Computed values

- baddeleyite titanium dioxide, (001) in-plane biaxial strain of +1.5%: PBEsol volume 9.7 A^3/atom [experimental value: unstrained TiO2 (P21/c): volume 8.68 Å³/atom (diffraction)]
- CuAlCl4 in I-4: LDA enthalpy of formation -1.38 eV per atom
- BaLa2Pt3Sn3 in R32: rev-vdW-DF2 volume 25.9 A^3/atom
- Sn₂Ru in I4/mcm, (100) in-plane biaxial strain of +1.6%: PBEsol (remark: without LO-TO splitting) top zone-centre optical mode 223 cm-1
- ordered Sc₀.₅In₀.₂₅Al₀.₂₅N in P4mm: HISS computed band gap 1.80 eV
- TaNbMo10 in C2/m: MS-B86bl density of electronic states g(E) within roughly 0.4 eV on either side of the Fermi level 0.524 states/eV per atom
- V₂LuYSe₈ in I4̄, (001) in-plane biaxial strain of +1.5%: r2SCAN cell parameter a 6.487 Å, c lattice constant 14.30 Å, crystallographic density Dx 5.507 g/cc, average distance from each atom to its closest neighbor 2.410 Å, shortest center-to-vertex distance in the V coordination polyhedron 2.300 Å, longest V bond length in the first coordination shell 2.304 Å
- Cu₂RhHf₃ in P4/mmm: r2SCAN density of electronic states g(E) within roughly 0.2 eV on either side of the Fermi level 1.011 states/eV per atom, Drude plasma energy ħω_p averaged over directions 4.187 eV, in-plane Drude plasma frequency 4.557 eV, c-axis Drude plasma frequency 3.326 eV, direction-averaged ρλ 9.376 10⁻¹⁶ Ω m², ab-plane ρ × λ 8.531 10⁻¹⁶ Ω m²